First-principles data

* Ba3Al2Si2 [Immm, No. 71]: DFT-r2SCAN electron-phonon coupling strength 0.33, proportion of the total e-ph coupling strength λ carried by the three lowest-lying branches 15 %, critical temperature for superconductivity 0.00 K, superconducting critical temperature T_c (anisotropic calculation) 0.00 K, electronic specific heat coefficient γ including electron-phonon enhancement 8.7 mJ/(K² mol of formula units), DOS at E_F summed over both spin channels 0.40 per eV per atom
* Ni5Pd3 [P4/mmm, No. 123]: DFT-PBEsol minority-spin electron-phonon coupling constant λ 0.43, minority-spin transport electron-phonon coupling constant 0.49
* CuBe2 [Fd-3m]: DFT-r2SCAN electron-phonon coupling strength 0.17, proportion of the total e-ph coupling strength λ carried by the three lowest-lying branches 19 %, critical temperature for superconductivity 0.00 K, superconducting critical temperature T_c (anisotropic calculation) 0.00 K, electronic specific heat coefficient γ including electron-phonon enhancement 1.2 mJ/(K² mol of formula units), DOS at E_F summed over both spin channels 0.14 per eV per atom
* BaNb4O6 [P4/mmm, No. 123]: DFT-r2SCAN electron-phonon coupling strength 0.26, proportion of the total e-ph coupling strength λ carried by the three lowest-lying branches 6 %, critical temperature for superconductivity 0.00 K, superconducting critical temperature T_c (anisotropic calculation) 0.00 K, electronic specific heat coefficient γ including electron-phonon enhancement 6.6 mJ/(K² mol of formula units), DOS at E_F summed over both spin channels 0.20 per eV per atom
* D022 hafnium trialuminide [I4/mmm, No. 139]: PBEsol+SOC electron-phonon coupling strength 0.20, proportion of the total e-ph coupling strength λ carried by the three lowest-lying branches 34 %, critical temperature for superconductivity 0.00 K, superconducting critical temperature T_c (anisotropic calculation) 0.00 K, electronic specific heat coefficient γ including electron-phonon enhancement 3.5 mJ/(K² mol of formula units), DOS at E_F summed over both spin channels 0.31 per eV per atom
* L12-ordered CuAu3: DFT-r2SCAN electron-phonon coupling strength 0.23, proportion of the total e-ph coupling strength λ carried by the three lowest-lying branches 42 %, critical temperature for superconductivity 0.00 K, superconducting critical temperature T_c (anisotropic calculation) 0.00 K, electronic specific heat coefficient γ including electron-phonon enhancement 3.3 mJ/(K² mol of formula units), DOS at E_F summed over both spin channels 0.28 per eV per atom
* Pt5InAs [P4/mmm, No. 123]: PBEsol+SOC electron-phonon coupling strength 0.10, proportion of the total e-ph coupling strength λ carried by the three lowest-lying branches 26 %, critical temperature for superconductivity 0.00 K, superconducting critical temperature T_c (anisotropic calculation) 0.00 K, electronic specific heat coefficient γ including electron-phonon enhancement 2.3 mJ/(K² mol of formula units), DOS at E_F summed over both spin channels 0.12 per eV per atom
* YAuAl3 [I4mm, No. 107]: DFT-r2SCAN electron-phonon coupling strength 0.27, proportion of the total e-ph coupling strength λ carried by the three lowest-lying branches 40 %, critical temperature for superconductivity 0.00 K, superconducting critical temperature T_c (anisotropic calculation) 0.00 K, electronic specific heat coefficient γ including electron-phonon enhancement 3.6 mJ/(K² mol of formula units), DOS at E_F summed over both spin channels 0.24 per eV per atom
* AgAl2 [P-3m1, No. 164]: DFT-r2SCAN electron-phonon coupling strength 0.31, proportion of the total e-ph coupling strength λ carried by the three lowest-lying branches 29 %, critical temperature for superconductivity 0.00 K, superconducting critical temperature T_c (anisotropic calculation) 0.00 K, electronic specific heat coefficient γ including electron-phonon enhancement 2.3 mJ/(K² mol of formula units), DOS at E_F summed over both spin channels 0.25 per eV per atom
* Heusler Cu2HfAl: PBEsol+SOC electron-phonon coupling strength 0.33, proportion of the total e-ph coupling strength λ carried by the three lowest-lying branches 60 %, critical temperature for superconductivity 0.00 K, superconducting critical temperature T_c (anisotropic calculation) 0.00 K, electronic specific heat coefficient γ including electron-phonon enhancement 3.9 mJ/(K² mol of formula units), DOS at E_F summed over both spin channels 0.31 per eV per atom
* V [Im-3m]: DFT-r2SCAN electron-phonon coupling strength 1.75, critical temperature for superconductivity 25 K, superconducting critical temperature T_c (anisotropic calculation) 25 K, Tc (McMillan) 22 K, Tc (Allen-Dynes) 25 K, superconducting gap Δ 5.0 meV [measured: electron–phonon coupling constant 0.82 (inversion of superconducting tunnelling spectra), superconducting temperature 5.4 K (crystalline element)]
* beta-LiSn [I41/amd]: DFT-r2SCAN electron-phonon coupling strength 0.45, proportion of the total e-ph coupling strength λ carried by the three lowest-lying branches 13 %, critical temperature for superconductivity 0.45 K, superconducting critical temperature T_c (anisotropic calculation) 0.47 K, Tc (McMillan) 0.53 K, Tc (Allen-Dynes) 0.54 K
* Ba2PdCuP2 [P-6m2, No. 187]: DFT-r2SCAN electron-phonon coupling strength 0.30, proportion of the total e-ph coupling strength λ carried by the three lowest-lying branches 18 %, critical temperature for superconductivity 0.00 K, superconducting critical temperature T_c (anisotropic calculation) 0.90 K, electronic specific heat coefficient γ including electron-phonon enhancement 4.1 mJ/(K² mol of formula units), DOS at E_F summed over both spin channels 0.22 per eV per atom
* Sc2Rh5SiB2 [P4/mbm]: DFT-r2SCAN electron-phonon coupling strength 0.27, proportion of the total e-ph coupling strength λ carried by the three lowest-lying branches 26 %, critical temperature for superconductivity 0.00 K, superconducting critical temperature T_c (anisotropic calculation) 0.00 K, electronic specific heat coefficient γ including electron-phonon enhancement 5.8 mJ/(K² mol of formula units), DOS at E_F summed over both spin channels 0.19 per eV per atom
* BaPd3Ag2 [P6/mmm, No. 191]: DFT-r2SCAN electron-phonon coupling strength 0.21, proportion of the total e-ph coupling strength λ carried by the three lowest-lying branches 36 %, critical temperature for superconductivity 0.00 K, superconducting critical temperature T_c (anisotropic calculation) 0.00 K, electronic specific heat coefficient γ including electron-phonon enhancement 5.5 mJ/(K² mol of formula units), DOS at E_F summed over both spin channels 0.32 per eV per atom
* In5Bi3 [I4/mcm, No. 140]: PBEsol+SOC electron-phonon coupling strength 1.10, proportion of the total e-ph coupling strength λ carried by the three lowest-lying branches 22 %, critical temperature for superconductivity 3.7 K, superconducting critical temperature T_c (anisotropic calculation) 3.7 K, Tc (McMillan) 3.8 K, Tc (Allen-Dynes) 4.1 K [measured: superconducting temperature 4.1 K (tetragonal)]